Computed values

[r2SCAN meta-GGA] ordered Ta₀.₈₇₅Nb₀.₁₂₅N (C2): lattice constant a = 6.473 Å, lattice constant b = 5.088 Å, lattice constant c = 10.54 Å
[r2SCAN meta-GGA] SrIr₄Zn₈ (C2/m): lattice constant a = 10.27 Å, lattice constant b = 8.618 Å, lattice constant c = 5.576 Å
[r2SCAN meta-GGA] Ba2MgBi2 (C2/c), Au substituting for Mg, 1 in 6: lattice constant a = 10.37 Å, lattice constant b = 14.65 Å, lattice constant c = 7.207 Å, mean distance from the doped site to its 4 nearest neighbours = 2.973 Å, change in volume per atom = -0.522 %
[r2SCAN meta-GGA] SrCu2O2 (Fddd), Se substituting for Cu, 1 in 12: lattice constant a = 7.908 Å, lattice constant b = 7.867 Å, mean distance from the doped site to its 2 nearest neighbours = 2.121 Å
[r2SCAN meta-GGA] Ti₃NbZn₈ (P3m1): lattice constant a = 5.032 Å, lattice constant c = 8.072 Å
[r2SCAN meta-GGA] TiIrZn₂ (F4̄3m): lattice constant a = 6.111 Å
[r2SCAN meta-GGA] Sr₆PdZn (P3̄1c), Ni substituting for Pd (Ni_Pd), 1 in every 4 substituted: lattice constant a = 7.596 Å, lattice constant c = 14.53 Å, mean distance from the doped site to its 6 nearest neighbours = 2.974 Å, change in volume per atom = -0.606 %
[r2SCAN meta-GGA] ordered CdS₀.₅Se₀.₅ (P4̄m2), Te substituting for Se (Te_Se), 1 in every 8 substituted: lattice constant a = 4.273 Å, lattice constant c = 12.01 Å, mean distance from the doped site to its 4 nearest neighbours = 2.785 Å, change in volume per atom = 1.299 %
[r2SCAN meta-GGA] BaSi7P10 (P1): lattice constant a = 6.212 Å, lattice constant b = 8.148 Å, lattice constant c = 8.196 Å [experiment: a = 6.154, b = 8.042, c = 8.14 Å (single crystal, single-crystal X-ray diffraction, on the paper's own axes)]
[GGA-PBEsol] Ag₃SiF₇ (Cm), Pb substituting for Ag (Pb_Ag) (3-fold site), 1 in every 9 substituted: lattice constant a = 8.786 Å, lattice constant b = 7.333 Å, lattice constant c = 5.722 Å, mean distance from the doped site to its nearest neighbour = 2.269 Å, change in volume per atom = 3.575 %
[r2SCAN meta-GGA] stannite Cu₂HgSnS₄, Ag substituting for Hg (Ag_Hg), 1 in every 4 substituted: lattice constant a = 5.562 Å, lattice constant c = 10.95 Å, mean distance from the doped site to its 4 nearest neighbours = 2.518 Å, change in volume per atom = -0.836 %
[r2SCAN meta-GGA] galena (lead sulfide), Au substituting for Pb (Au_Pb), 1 in every 16 substituted: lattice constant a = 5.972 Å, mean distance from the doped site to its 6 nearest neighbours = 3.012 Å, change in volume per atom = -0.096 %